First-principles data

When SrBiS$_2$Cl (space group C2/m) is calculated with PBEsol, the volume per atom is 28.2 Å³ per atom.

We ran PBEsol on RbKNaAs (space group P63mc) and found that its volume per atom is 33.5 Å³ per atom.

We ran OFR2 on CdRhPdZn (space group F$\bar{4}$3m) and found that its volume per atom is 14.9 Å³ per atom.

We ran r²SCAN on Ru (+1.5% [0001] uniaxial strain) and found that its volume per atom is 13.6 Å³ per atom. In experiments on unstrained Ru (P63/mmc), the volume is 13.57 Å³/atom (diffraction).

We ran PET-OMAD-S (machine-learned potential) on Sc2SeS (space group R3m) and found that its volume per atom is 18.5 Å³ per atom.

We ran MS-B86bl on ordered Cd$_{0.4}$Hg$_{0.6}$Se (space group R3m) and found that its volume per atom is 29.8 Å³ per atom.

We ran r²SCAN on Si4GeSn3 (space group P2) and found that its volume per atom is 25.5 Å³ per atom.

When Ti4IrPt3Ge4 (space group P-43m) is calculated with PBEsol, the volume per atom is 17.2 Å³ per atom.